With HSE06, we obtain for Nb₄Sn₃O₁₆ (C2/m) an atomic volume of 12.3 Å^3/atom.
Calculations on Sn2Te5 (R-3m) with r2SCAN+rVV10 yield an atomic volume of 32.3 Å^3/atom.
With r2SCAN, we obtain for Ag₄NiO (I4/mmm) an atomic volume of 14.9 Å^3/atom.
Calculations on Ti₁₅S₂₈ (P321) with r2SCAN+rVV10 yield an atomic volume of 19.6 Å^3/atom.
Calculations on Ga₅InCu₂As₄S₄ (P4̄m2) with r2SCAN yield an atomic volume of 21.3 Å^3/atom.
Calculations on Ba9Bi2S6 (P-31m) with r2SCAN+rVV10 yield an atomic volume of 38.4 Å^3/atom.
Calculations on In₄Na₃K₂I₉ (I4/mmm) with r2SCAN+rVV10 yield an atomic volume of 39.0 Å^3/atom.
Calculations on Zn2In2S5 (P-3m1) with r2SCAN+rVV10 yield an atomic volume of 22.3 Å^3/atom. When Zn2In2S5 (R3m) is measured, the volume is 22.00 Å³/atom (diffraction).
Calculations on Al₃Ga₈Ca₁₂Si₁₂AsN₃₆ (P1) with r2SCAN yield an atomic volume of 12.0 Å^3/atom.
Calculations on WTa₄Sc₇NaC₉F₆ (P1) with r2SCAN yield an atomic volume of 12.7 Å^3/atom.
With r2SCAN+rVV10, we obtain for Ir₆Ru₄Sb₁₁Te₉ (P1) an atomic volume of 22.3 Å^3/atom.
Calculations on spinel In₂CdSe₄ with r2SCAN yield an atomic volume of 26.7 Å^3/atom.